DFT results

Crystal; Symmetry; System; Method; Remark; Result; experimental value
tetragonal SrRhSn; P4/nmm; -; HSE; -; "density of states within about 0.2 eV of the Fermi level 0.498 states/eV per atom; shear modulus (Hill average) 31.88 GPa; Young's modulus (Hill average) 79.56 GPa; elastic constant C11 115.9 GPa; elastic constant C12 44.49 GPa; elastic constant C13 30.23 GPa"; -
tetragonal BaSr₃Ni₄Si₄; I4mm; +0.75% biaxial strain parallel to (100); r²SCAN; without LO-TO splitting; highest zone-center phonon 357 cm-1; -
monoclinic In₂SeS; Cm; +1% [010] uniaxial strain; r2SCAN+D3(BJ); doubtful: two programs disagree under rev-vdW-DF2; "lattice constant c 4.592 Å; longest distance from Se to its first shell of neighbours 2.683 Å"; -
defect stannite ZnGa2Se4; I-42m; -; LC-ωPBE; -; calculated smallest direct gap 6.619 eV; band gap = 2.44 eV (defective stannite, single crystal, 0 K, temperature-dependent optical absorption)
tetragonal WRh₂Al; P4/mmm; -; GGA-PBEsol; -; "lowest optical phonon at the zone centre (negative if imaginary) 144.2 cm⁻¹; resistivity from phonons at 300 K (in the basal plane) 8.848 μΩ cm; resistivity from phonons at 300 K (along c) 5.856 μΩ cm; electron-phonon coupling constant λ 0.193; electrons' mean free path at 300 K 23.29 nm"; -
orthorhombic Ta₃V₂; Fmmm; -; HSE; -; volume 16 Å³/atom; -
ZrIr2Pt; P4/mmm; -; PET-OMat-S (machine-learned potential); -; "shear modulus (Hill average) 151.6 GPa; Young's modulus (Hill average) 377.4 GPa; elastic constant C11 405.0 GPa; elastic constant C12 169.2 GPa; elastic constant C13 171.6 GPa; elastic constant C33 383.9 GPa"; -
Zn2GeSiBiSb3; P1; -; PET-OMAD-S (machine-learned potential); -; volume 28 Å³/atom; -
perovskite Ti₃AlC; -; -; PBEsol+DMFT; -; "largest lasting moment of a d shell in the paramagnet 0.121 μB; largest instantaneous moment of a d shell 1.602 μB; mass enhancement of the quasiparticles 1.183"; -
CaZn2S2Te; P3m1; -; PET-MAD-S 1.6+D3(BJ) (machine-learned potential); -; lowest optical phonon at the zone centre (negative if imaginary) 39.77 cm⁻¹; -
Li3Sb; Fm-3m; +2% biaxial strain in the (001) plane; PBE0; -; calculated smallest direct gap 3.482 eV; Li3Sb (Fm-3m): smallest direct gap = 3.1 eV (film, optical)
tetragonal Sc₄GaN₅; I4/m; lattice parameters set to Sc₄InN₅ values; HISS+SOC; -; calculated smallest direct gap 3.005 eV; -